Computed values

Calculations on antifluorite K2Te with r2SCAN+rVV10, Reuss's bound at 300 K yield a vdW-corrected r2SCAN Reuss bound on the bulk modulus at room temperature of 13.8 GPa.

With DD-r2SCANH with spin-orbit coupling, we obtain for trirutile O6Sb2Zn a computed energy gap of 3.91 eV. In the lab, it shows a band gap of 3.38 eV (tri-rutile, single crystal, optical absorption).

With LDA, we obtain for SSeTa (P63mc, #186) a computed energy gap of 0.00 eV. When SSeTa (phase not stated) is measured, the band gap is 0 eV (a metal, no gap).

With Boltzmann equation in PET-MAD, on a structure that the potential relaxed and DFT didn't, we obtain for LuBiO4 (lutetium bismuth oxide) (Cmmm, #65) (temperature: 300) an isotropic average of the lattice thermal conductivity κ_l at room temperature from MLP-based BTE calculations of 19.16 W m⁻¹ K⁻¹, a lattice thermal conductivity (LTC) along the highest-LTC direction, MLFF-based BTE, 300 K of 23.85 W m⁻¹ K⁻¹, a lattice thermal conductivity along the least conductive direction at room temperature (BTE, machine-learned potential) of 12.9 W m⁻¹ K⁻¹, a max-to-min anisotropy ratio of the phonon thermal conductivity at room temperature from BTE calculations with a machine-learned force field of 1.85, an isotopically pure mean κ_L at room temperature (MLIP, BTE) of 19.17 W m⁻¹ K⁻¹ and a mode-averaged relative phonon linewidth ⟨Γ/ω⟩ (MLFF + BTE, 300 K) of 1.4 %.

Calculations on CoAlV2O8 (cobalt aluminum vanadium oxide) (C2/m, #12) (non-spin-polarized) with r2SCAN yield a ΔH_f of -2.37 eV/atom.

With r2SCAN, we obtain for ZnSe (Fm-3m) a computed energy gap of 0.00 eV. Experimentally, ZnSe (cubic, F-43m) has a band gap of 2.8 eV.

With DD-r2SCANH with spin-orbit coupling, we obtain for Cs2SnP2 (C2/c) a DD-r²SCANH E_g(min. direct) − E_g(fundamental) of 0.33 eV.

With DD-r2SCANH with spin-orbit coupling, we obtain for SrTeO3 (R3c) a computed energy gap of 4.76 eV.

Calculations on O13P2Si4 (P-1, #2) with r2SCAN yield a ΔE vs. competing phases of 67 meV/atom.

Calculations on BF6K2Na (I-42m, #121) with r2SCAN yield a mean atomic volume of 15.0 Å³ per atom.

Calculations on BaBeAs2 (barium beryllium arsenide) (I4/mmm, #139) with r2SCAN+rVV10 yield a net magnetic moment μ of 0.00 μB/atom.

With r2SCAN+rVV10, we obtain for Ga2S3 (gallium sulfide) (Cmc21, #36) a ΔH_f of -0.78 eV/atom. As measured, Ga2S3 (Cc) has a formation enthalpy of -1.07 eV/atom (298 K).

With r2SCAN+rVV10, we obtain for NaMo3S3 (sodium molybdenum sulfide) (P63/m, #176) a theoretical density of 5.13 g cm⁻³ and an E_coh of 4.90 eV/atom.

With HSE06, we obtain for Li6NBr2F (Fm-3m) a computed energy gap of 3.25 eV.

Calculations on CuZnP (copper zinc phosphide) (P63mc, #186) with HSE06 yield a computed energy gap of 0.00 eV.

With linear response in PBEsol, we obtain for hexagonal B2Re (P63/mmc, #194) a total EPC strength of 0.22.